EAM (force field) gives Ag5Ti2 in I4/mmm, no. 139 (uniaxial strain ε = -0.75% along [100]) an average volume per atom of 17.4 A^3/atom. r²SCAN gives In2Zn12ZrHf in I4/mmm, no. 139 a DOS within ~0.4 eV of E_F of 0.404 states/eV per atom, a polycrystalline shear modulus in the Voigt-Reuss-Hill approximation of 29.17 GPa, a Hill-averaged Young's modulus of 78.56 GPa, a C11 of 164.1 GPa, a C12 of 33.06 GPa and a C13 of 69.93 GPa. GGA-PBEsol predicts that lithium bismuthate (LiBiO3) in R3c, no. 161 (using the LiNbO3 cell parameters) has a mean nearest-neighbor separation of 1.944 Å and an average distance from the Bi site to its 6 nearest neighbors of 2.093 Å. r²SCAN gives MgLuCu2 in Cmcm a DOS within ~0.2 eV of E_F of 0.482 states/eV per atom and an energy relative to the Fm-3m phase of 58.83 meV atom⁻¹. HSE gives dicobalt carbide (Co2C) in Pbcn, no. 60 a calculated energy band gap of 0.00 eV. r²SCAN gives GdOH in R-3m (on the lattice of AcOH) a C11 of 55.61 GPa, a C12 of 0.09 GPa, a C13 of -16.92 GPa, a C33 of -65.11 GPa, a C44 of 30.85 GPa and a max. atomic spin moment m_s of 6.760 μ_B. BLYP gives Fe2Na2OSe2 in I4/mmm, no. 139 (spin-parallel state) a DOS within ~0.4 eV of E_F of 0.480 states/eV per atom, a spin polarisation in the vicinity of the Fermi level of -81.55 % and a max. atomic spin moment m_s of 3.455 μ_B. Experimentally, Fe2Na2OSe2 (I4/mmm) has an ordered moment of 3 μB (powder, for Fe, 57Fe Mössbauer hyperfine field extrapolated to 0 K). r²SCAN predicts that Sn2TiZrSe2 in P4mm, no. 99 has a DOS within ~0.2 eV of E_F of 0.380 states/eV per atom, a polycrystalline shear modulus in the Voigt-Reuss-Hill approximation of 26.80 GPa, a Hill-averaged Young's modulus of 73.70 GPa, a C11 of 168.6 GPa, a C12 of 72.75 GPa and a C13 of 48.15 GPa.